Calculated properties

When Sr3Ca3As4P2 (P-62m) is calculated with HSE06 with spin–orbit coupling, the undoped conductivity over relaxation time (300 K) is 6e-06 ×10¹⁸ per Ω m s, the undoped conductivity over relaxation time (600 K) is 0.0096 ×10¹⁸ per Ω m s and the undoped conductivity over relaxation time (900 K) is 0.15 ×10¹⁸ per Ω m s. We ran DFT-r2SCAN on Ag3AuF8 (C222) (remark: has imaginary modes) and found that its most imaginary phonon frequency is -13 cm-1. We ran DFT-r2SCAN on L21 Ni2HfSn and found that its highest phonon frequency is 196 cm-1, its mean phonon frequency is 128 cm-1, its Debye temperature of the mean phonon frequency is 246 K, its widest phonon gap is 12 cm-1, its zero point energy is 23.8 meV/atom and its isochoric specific heat at 298 K is 0.232 J/(g K). As measured, Ni2HfSn (Fm-3m) has a Debye temperature of 280 K (calorimetric, low-temperature specific heat). We ran DFT-r2SCAN on wurtzite SiC and found that its mean linear thermal expansion (100 K) is 0.2 ppm/K, its mean linear thermal expansion (200 K) is 1.2 ppm/K, its mean linear thermal expansion (300 K) is 2.4 ppm/K, its mean linear thermal expansion (400 K) is 3.3 ppm/K, its mean linear thermal expansion (500 K) is 3.9 ppm/K and its mean linear thermal expansion (700 K) is 4.5 ppm/K. Experiment gives SiC (α, P63mc) a linear thermal expansion coefficient of 4.8 10⁻⁶/K (ceramic, sintered). We ran r2SCAN with spin–orbit coupling on hole carriers in YAuO3 (Pbcm) and found that its highest power factor over relaxation time (300 K) is 21 ×10¹⁰ W/(m K² s), its highest power factor over relaxation time (600 K) is 28 ×10¹⁰ W/(m K² s) and its highest power factor over relaxation time (900 K) is 29 ×10¹⁰ W/(m K² s). We ran DFT-r2SCAN on InGa3O6 (Cm) and found that its powder d is 1.30 pm/V, its largest d with pump and harmonic polarised alike is 2.59 pm/V and its Miller ratio is 0.054 pm/V. We ran HSE06 with spin–orbit coupling on conduction electrons in LaTaO4 (Cmc2_1) and found that its Seebeck coefficient at 600 K (doping 1e+18 per cm³) is -710 μV/K, its Seebeck coefficient at 600 K (doping 1e+19 per cm³) is -512 μV/K, its Seebeck coefficient at 600 K (doping 1e+20 per cm³) is -318 μV/K and its Seebeck coefficient at 600 K (doping 1e+21 per cm³) is -144 μV/K. When CuBe2GaTe4 (I-42m) (at 600 K) is calculated with r2SCAN+rVV10, the frequency below which heat is carried (50%) is 47 cm-1 and the frequency below which heat is carried (90%) is 96 cm-1. When Rb4LaCe3S8 (R-3m) (at 600 K) is calculated with r2SCAN+rVV10, the frequency below which heat is carried (50%) is 48 cm-1 and the frequency below which heat is carried (90%) is 99 cm-1. We ran r2SCAN and r2SCAN+rVV10 on Al2SbP (I-42d) and found that its largest Pockels coefficient is 1.10 pm/V, its largest n3r is 29.9 pm/V and its largest n3r over the permittivity along the field is 2.75 pm/V. We ran DFT-r2SCAN on K3NO4 (Pnma) and found that its electronic permittivity is 2.45, its ionic permittivity is 4.43, its refractive index is 1.57, its birefringence is 0.006, its reflectance below the gap is 0.049 and its electronic polarisability is 9.52 Å³ per formula unit. When CoSiF6 (R-3) (at 600 K) is calculated with r2SCAN+U, the median free path (heat carriers) is 11 nm, the median speed (heat carriers) is 3.5 km/s and the median lifetime (heat carriers) is 3.0 ps.